Calculated properties

1. LaCuGa3 [I4mm]: DFT-r2SCAN V/N 19.1 A^3/atom [observed: volume = 19.17 Å³/atom (293 K, diffraction)]
2. mercury cadmium telluride Hg₃CdTe₄ [Pc, monoclinic]: Stillinger-Weber (force field) V/N 33.8 A^3/atom
3. Ce3Rh2 [R-3]: DFT-PBEsol V/N 22.4 A^3/atom
4. Hf₄SiGe₃ [Pm3̄m, cubic]: DFT-r2SCAN V/N 19.6 A^3/atom